Fe1 La1 O6 Ru1 Sr1 in P21, monoclinic / DFT-r2SCAN / bulk modulus: 177 GPa
Br1 In1 Pb3 Se3 in Pm-3m, cubic / r²SCAN+rVV10 / bulk modulus: 48 GPa
SbO2 in Pna21 / DFT-r2SCAN / bulk modulus: 106 GPa [observed: bulk modulus 143 GPa (α)]
Mg6 Pb2 Si1 in Immm, orthorhombic / DFT-r2SCAN / bulk modulus: 47 GPa
Ca2 La1 Se1 in P4/nmm, tetragonal / DFT-r2SCAN / bulk modulus: 31 GPa
As1 Co1 Ga1 Ni1 in Pmn21, orthorhombic, non-spin-polarized / DFT-r2SCAN / bulk modulus: 152 GPa
Cr1 Ge1 I4 in P2/m, monoclinic / r²SCAN+rVV10 / bulk modulus: 19 GPa
L12 HfPt3 / DFT-r2SCAN / bulk modulus: 252 GPa
Ru3 Si1 V2 in P-3m1, trigonal / DFT-r2SCAN / bulk modulus: 270 GPa
B1 Si6 V10 in P-31m, trigonal / DFT-r2SCAN / bulk modulus: 213 GPa
Cd2 Cl1 P1 in P-4m2, tetragonal / r²SCAN+rVV10 / bulk modulus: 41 GPa
Ba4TiTa3O12 in Im-3m / DFT-r2SCAN / bulk modulus: 170 GPa
Mn3FeIr2 in Amm2 / DFT-r2SCAN / bulk modulus: 169 GPa
Br1 Li1 Mn1 S1 in Pmn21, orthorhombic / r²SCAN+U+rVV10 / bulk modulus: 37 GPa
Mg2Fe3SbO9 in P63/mcm / r²SCAN+U / bulk modulus: 174 GPa
Co1 Ni3 Si2 in P21/m, monoclinic / DFT-r2SCAN / bulk modulus: 224 GPa
Al1 Ga1 Sb1 Se1 in P-3m1, trigonal / r²SCAN+rVV10 / bulk modulus: 38 GPa
BPO4 in P42/m / r²SCAN+rVV10 / bulk modulus: 45 GPa [observed: BPO4 (I-4): bulk modulus 56 GPa (powder, high-pressure X-ray diffraction)]
Mg2(CH2O2N)(BO3) in Ama2, orthorhombic / r²SCAN+rVV10 / bulk modulus: 45 GPa
Co3 La2 O7 in P21, monoclinic / DFT-r2SCAN / bulk modulus: 111 GPa
Nb2V4InSn in P4/mmm / DFT-PBEsol / bulk modulus: 155 GPa
Co3 O14 Sb4 Zn1 in P63, hexagonal / r²SCAN+U / bulk modulus: 112 GPa
Co1 La1 in I41/amd, tetragonal / DFT-r2SCAN / bulk modulus: 32 GPa
Al1 Ca2 F13 Li9 N1 in I4mm, tetragonal / DFT-r2SCAN / bulk modulus: 87 GPa
Al10 Co1 Mn3 in P63/mmc, hexagonal / DFT-r2SCAN / bulk modulus: 110 GPa
Na6Mn3Si2O10 in P1 / r²SCAN+U / bulk modulus: 51 GPa
B2 Ti1 Zr2 in P4/mbm, tetragonal / DFT-r2SCAN / bulk modulus: 158 GPa
Fe1 Ir1 Si1 Ti1 in F-43m, cubic / DFT-r2SCAN / bulk modulus: 226 GPa
Mn3 O4 V1 in Cmmm, orthorhombic / r²SCAN+U / bulk modulus: 167 GPa
Fe2 Ge8 Mg11 Mn8 O40 V1 in R-3m, rhombohedral / r²SCAN+U / bulk modulus: 174 GPa
In1 O2 Sc2 in I4/mmm, tetragonal / DFT-r2SCAN / bulk modulus: 68 GPa
fluorite-type MgF2 in Fm-3m, cubic / DFT-r2SCAN / bulk modulus: 120 GPa [observed: MgF2 (P42/mnm): bulk modulus 99.1 GPa]